Calculated properties

formula & symmetry & method & remark & result & observed \\
\hline
Cu4V2O9 & P1, no. 1 & DFT (r2SCAN) & - & largest atomic moment 0.63 μB; magnetisation 0.00 T; lead of parallel spins over the best other order -35.4 meV per magnetic atom & - \\
Mn(NH3)2I2 & Pbam, no. 55 & r²SCAN+rVV10 & - & largest atomic moment 4.12 μB; magnetisation 0.00 T; lead of parallel spins over the best other order -12 meV per magnetic atom & - \\
CsFeF3 & C2/c, no. 15 & DFT (r2SCAN) & the magnetic order is undecided & largest atomic moment 3.42 μB; magnetisation 0.52 T; lead of parallel spins over the best other order 0.0 meV per magnetic atom & CsFeF3 (6H, P63/mmc): saturation moment per atom 0.28 μB \\
LiMnO2 & I4_1/amd, no. 141 & r²SCAN+U+rVV10 & - & largest atomic moment 3.41 μB; magnetisation 0.00 T; size of the spin polarisation at Fermi level 0.0 %; lead of parallel spins over the best other order -24.9 meV per magnetic atom & LiMnO2 (Pmmn): ordered moment 3.69 μB (for Mn, 11 K, neutron powder diffraction) \\
GdMgPt & P-62m, no. 189 & DFT (r2SCAN) & - & largest atomic moment 7.17 μB; magnetisation 1.36 T; size of the spin polarisation at Fermi level 27 %; lead of parallel spins over the best other order 13 meV per magnetic atom & saturation moment per atom 2.407 μB (saturation magnetization) \\
TiCrH4 & P4/mmm, no. 123 & DFT (r2SCAN) & - & largest atomic moment 2.48 μB; magnetisation 0.74 T; size of the spin polarisation at Fermi level 4 %; lead of parallel spins over the best other order 48 meV per magnetic atom & - \\
Cs4Ni3PdO8 & Amm2, no. 38 & DFT (r2SCAN) & - & largest atomic moment 0.70 μB & - \\
Na3Cr4O8 & C2/m, no. 12 & DFT (r2SCAN) & the magnetic order is undecided & largest atomic moment 2.31 μB; magnetisation 0.80 T; size of the spin polarisation at Fermi level 100 %; lead of parallel spins over the best other order 0.0 meV per magnetic atom & - \\